{"compound": "tetragonal Ni-Co-Sn compound Ni5Co2Sn", "space_group": "I4/mmm", "system": "at 10 GPa", "method": "HSE03", "density of states within about 0.2 eV of the Fermi energy [states/eV per atom]": 0.391, "degree of spin polarisation around EF [%]": -38.07, "maximum local spin moment [μ_B]": 2.215}
{"compound": "orthorhombic scandium digermanide (ScGe2)", "space_group": "Cmcm", "system": "(001) in-plane biaxial strain of -2.4%, no out-of-plane cell relaxation", "method": "DFT (PBEsol)", "density of states within about 0.2 eV of the Fermi energy [states/eV per atom]": 0.357, "E_strain [meV atom⁻¹]": 13.74, "average in-plane stress (σxx + σyy)/2 (tensile > 0) [GPa]": -5.471}
{"compound": "BaScAl2O6", "space_group": "R-3", "method": "SCAN", "density of states within about 0.2 eV of the Fermi energy [states/eV per atom]": 0.925}
{"compound": "tetragonal Nb-Ir-Ga compound NbIrGa5", "space_group": "P4/mmm", "system": "fixed ZrIrGa5 cell", "method": "DFT-LDA", "density of states within about 0.2 eV of the Fermi energy [states/eV per atom]": 0.513}
{"compound": "TiNbNi2Zn2", "space_group": "P-3m1", "system": "+1.5% biaxial strain in the (0001) plane", "method": "LDA (VWN)", "density of states within about 0.2 eV of the Fermi energy [states/eV per atom]": 0.504}
{"compound": "trigonal TiRuPt2Si5 (titanium ruthenium platinum silicide)", "space_group": "P3m1", "method": "r²SCAN-L", "density of states within about 0.2 eV of the Fermi energy [states/eV per atom]": 0.361}
{"compound": "rhombohedral tantalum(IV) telluride (TaTe2)", "space_group": "R3m", "system": "at 6 GPa", "method": "HSE06+D3(BJ)", "density of states within about 0.2 eV of the Fermi energy [states/eV per atom]": 0.613, "Fermi-surface average of vF [10⁵ m/s]": 3.861}
{"compound": "monoclinic platinum monosilicide (PtSi)", "space_group": "C2/m", "method": "r²SCAN+SOC", "density of states within about 0.2 eV of the Fermi energy [states/eV per atom]": 0.277}
{"compound": "CsCl-type rhodium aluminide", "system": "biaxial ε∥ = +2%, (110) plane", "method": "AM05", "density of states within about 0.2 eV of the Fermi energy [states/eV per atom]": 0.335, "Fermi-surface average of vF [10⁵ m/s]": 5.027}
{"compound": "cubic Nb-Pt-Al compound NbPt2Al", "space_group": "Fm-3m", "method": "HSE06 hybrid DFT", "density of states within about 0.2 eV of the Fermi energy [states/eV per atom]": 0.475, "Fermi-surface average of vF [10⁵ m/s]": 6.076}
{"compound": "rhombohedral cobalt metal (Co)", "space_group": "R-3m", "method": "PBEsol+SOC", "density of states within about 0.2 eV of the Fermi energy [states/eV per atom]": 0.956, "maximum local spin moment [μ_B]": 1.598, "maximum absolute site-resolved orbital moment m_orb [μ_B]": 0.069, "experiment": "Co (P63/mmc): ordered moment = 1.71 μB (powder, for Co)"}
{"compound": "monoclinic W2P3 (tungsten phosphide)", "space_group": "C2/m", "method": "mBEEF", "density of states within about 0.2 eV of the Fermi energy [states/eV per atom]": 0.313}
{"compound": "L12 Sn3U", "method": "DFT (PBEsol)", "remark": "not the ground state", "density of states within about 0.2 eV of the Fermi energy [states/eV per atom]": 1.912, "Fermi-surface average of vF [10⁵ m/s]": 1.888, "Voigt–Reuss–Hill shear modulus [GPa]": 40.96, "polycrystalline Young's modulus (Hill) [GPa]": 105.4, "elastic stiffness c11 [GPa]": 115.5, "elastic stiffness c12 [GPa]": 66.00}
{"compound": "tetragonal GeSiC", "space_group": "I-4m2", "method": "vdW-DF-C09", "density of states within about 0.2 eV of the Fermi energy [states/eV per atom]": 0.147}
{"compound": "tetragonal In-Mn-Rh compound InMn2Rh3", "space_group": "P4/mmm", "system": "-1.6% uniaxial strain parallel to [001]", "method": "LDA (VWN)", "density of states within about 0.2 eV of the Fermi energy [states/eV per atom]": 0.634, "degree of spin polarisation around EF [%]": 74.28, "maximum local spin moment [μ_B]": 3.353}
{"compound": "orthorhombic Al3As2Sb", "space_group": "Immm", "method": "SCAN+rVV10", "density of states within about 0.2 eV of the Fermi energy [states/eV per atom]": 0.305}